First-principles data

We ran PET-OMat-S (machine-learned potential) on MAX-phase Mo₂GaC (-0.8% [11̄00] uniaxial strain) and found that its V/N is 13 Å3/atom. When CuAu-ordered GaAs₀.₅P₀.₅ (space group P4̄m2) is calculated with GFN1-xTB (tight binding), the V/N is 23 Å3/atom. We ran GGA-PBEsol on monoclinic In₂GeSiO₇ (space group Cm) (under biaxial strain of -1% in the (001) plane) and found that its V/N is 12 Å3/atom. When orthorhombic In₆AlGaTe₈ (space group Amm2) is calculated with MACE-MPA-0 (machine-learned potential), the V/N is 34 Å3/atom. We ran PET-MAD-S 1.6+D3(BJ) (machine-learned potential) on NaBiO2 (space group P4mm) and found that its V/N is 15 Å3/atom. In experiments on NaBiO2 (C2/c), the volume is 15.60 Å³/atom (diffraction). We ran DFT-LDA on rock salt NbC and found that its V/N is 11 Å3/atom. As measured, it has a volume of 11.16 Å³/atom (diffraction). When tetragonal Pb₂NiN₂ (space group I4/mmm) (at 8 GPa) is calculated with rev-vdW-DF2, the V/N is 15 Å3/atom. When Fe5Co3Ni2 (space group Cmmm) (-1% biaxial strain in the (001) plane) is calculated with GGA-PBEsol, the V/N is 11 Å3/atom. We ran PET-OMAD-S (machine-learned potential) on monoclinic ordered Hg₀.₅Cd₀.₅S (space group Cm) and found that its V/N is 25 Å3/atom. We ran GGA-PBEsol on trigonal ordered Ga₀.₇₅Al₀.₂₅N (space group P3m1) (-0.8% [0001] uniaxial strain) and found that its V/N is 11 Å3/atom. When orthorhombic ZrTi₂V₂N₅ (space group Immm) (under biaxial strain of -0.5% in the (001) plane) is calculated with GGA-PBE, the V/N is 10 Å3/atom. We ran rigid-ion Morse (force field) on delafossite CuAlO2 (space group R-3m) (+1.6% biaxial strain in the (0001) plane) and found that its V/N is 10 Å3/atom. In experiments on unstrained CuAlO2 (R-3m), the volume is 10.04 Å³/atom (diffraction). We ran PBE+D3(BJ) on tetragonal SnMgO₂ (space group P4mm) and found that its V/N is 17 Å3/atom. We ran GFN1-xTB (tight binding) on fluorite-type CoSi₂ (under biaxial strain of -1.5% in the (110) plane) and found that its V/N is 13 Å3/atom. Experimentally, unstrained CoSi2 (Fm-3m) has a volume of 12.87 Å³/atom (diffraction). When monoclinic SnGeO₃ (space group C2/m) (under biaxial strain of -0.75% in the (001) plane) is calculated with r2SCAN+D3(BJ), the V/N is 14 Å3/atom. We ran PET-OMat-S (machine-learned potential) on rhombohedral Ti₂CN (space group R3̄m) and found that its V/N is 10 Å3/atom. We ran PET-OMat-S (machine-learned potential) on hexagonal Lu₃Mn₃Ga₂Si (space group P6̄) (under biaxial strain of -1% in the (0001) plane) and found that its V/N is 18 Å3/atom. Experiment gives unstrained Lu3Mn3Ga2Si (P-62m) a volume of 18.78 Å³/atom (diffraction). We ran PBE+U on Li4Rh3CoO8 (space group P-1) and found that its V/N is 10 Å3/atom. We ran MACE-MPA-0 (machine-learned potential) on NiPt3Si4 (space group Pm) (-2.4% biaxial strain in the (001) plane) and found that its V/N is 14 Å3/atom. When ZrS2 (space group P-3m1) is calculated with PET-OMat-S+D3(BJ) (machine-learned potential), the V/N is 22 Å3/atom. We ran rVV10 on GeSb2S4 (space group R3m) and found that its V/N is 24 Å3/atom. We ran GGA-PBE on tetragonal MgCdNi₄O₈ (space group I4̄m2) and found that its V/N is 11 Å3/atom. We ran PET-OMAD-S (machine-learned potential) on orthorhombic HfNb₃Si₄ (space group Pmmn) and found that its V/N is 16 Å3/atom. When monoclinic BiSbSeTe₂ (space group Cm) (under biaxial strain of +3% in the (001) plane) is calculated with PET-OMat-S+D3(BJ) (machine-learned potential), the V/N is 32 Å3/atom.